tetragonal Sc$_{2}$MnFeAu$_{8}$ in I4/mmm was studied in v2-sregTM, where its calculated bandgap energy equals 0.00 eV.

Within DFT-LDA, trigonal Ti$_{2}$TaC$_{3}$ in P-3m1 is found to have a formation energy from the elements of -0.88 eV per atom.

Within DFT (PBEsol), La2Sc3P4As in Imm2 (+2.4% biaxial strain in the (010) plane, other dimensions held) (remark: without LO-TO splitting) is found to have a highest Γ-point phonon frequency of 314 cm⁻¹.

Within HSE06 hybrid DFT, tetragonal Na$_{2}$TlPO$_{4}$ in I-42m (remark: doubtful) is found to have a frequency of the lowest Γ-point optical mode (negative values denote imaginary frequencies) of 17.46 cm⁻¹.

rhombohedral Pb$_{3}$ZnSe$_{3}$Te in R3m was studied in r2SCAN+rVV10, where its cell volume per atom equals 27.5 Å3/atom.

Within HSE06 hybrid DFT, tetragonal MgSc$_{2}$Rh in P4mm (at 6 GPa) is found to have a frequency of the lowest Γ-point optical mode (negative values denote imaginary frequencies) of 145.7 cm⁻¹.

Within DFT-LDA, cubic FeOsRhGe in F-43m is found to have a total magnetic moment per atom of 0.95 μB/atom.

Within DFT (PBEsol), cubic MgRh$_{2}$Ga in Fm-3m (remark: without LO-TO splitting) is found to have a highest Γ-point phonon frequency of 330 cm⁻¹.

rhombohedral CaCoPH in R-3m was studied in AM05 (remark: doubtful: it includes the strain energy of another functional's geometry), where its formation energy from the elements equals -0.61 eV per atom.

Within DD-PBE0, 2H delafossite AgAlO$_{2}$ is found to have a calculated bandgap energy of 2.90 eV. Measurements on AgAlO2 (Pna21) find a band gap of 2.95 eV (powder).

wolframite-type ScTaO$_{4}$ in P2/c (ε_[010] = -1%, uniaxial) was studied in r2SCAN meta-GGA, where its longest Sc–neighbour distance in the first coordination sphere equals 2.169 Å and its avg. transverse strain ε$_{T}$ equals 0.291 %.

tetragonal TaAu$_{3}$Zn$_{2}$ in P4/mmm (lattice parameters set to TaCu$_{3}$Zn$_{2}$ values) was studied in r2SCAN meta-GGA, where its phonon resistivity ρ$_{ph}$ perpendicular to c at T = 300 K equals 4.968 uOhm cm, its phonon resistivity ρ$_{ph}$ parallel to c at T = 300 K equals 9.947 uOhm cm, its electron-phonon coupling strength λ equals 0.280 and its mean free path l$_{e}$ of conduction electrons at 300 K equals 17.04 nm.